Simulation summary

formula, space group, system, functional, mean atomic volume [Å^3/atom], experiment
AgCuWSe4, I222, -, r2SCAN+D4, 25.4, -
Tl2Mo2O7, P-1, -, r2SCAN+rVV10, 16.3, -
ZrSe, P6_3/mmc, -, r2SCAN+rVV10, 20.2, -
NaOs3O9, P4/mmm, -, DFT-r2SCAN, 12.3, -
PtAl5, I4/mcm, -, DFT-r2SCAN, 16.8, -
NaLi2PH2, P2_1/m, -, r2SCAN+rVV10, 13.1, -
ThBN, Cmcm, -, DFT-r2SCAN, 13.5, -
TcAl2, I4/mmm, -, DFT-r2SCAN, 14.3, -
Cu3ZnScTe4, P-43m, -, r2SCAN+rVV10, 25.1, -
KHF2, Pnnm, -, DFT-HSE06, 16.6, KHF2 (I4/mcm): volume 13.68 Å³/atom (diffraction)
InTiNbO6, P4_2nm, -, DFT-r2SCAN, 11.6, -
SrAu4Zn, P-6m2, -, r2SCAN+rVV10, 20.5, -
RaBaTi2O6, R3m, -, DFT-r2SCAN, 13.5, -
La4Pt3, I-43d, -, DFT-r2SCAN, 27.4, -
CaMgSn2O6, R3, -, DFT-r2SCAN, 12.0, -
CsCuI2, I-4m2, no spin, r2SCAN+rVV10, 35.8, -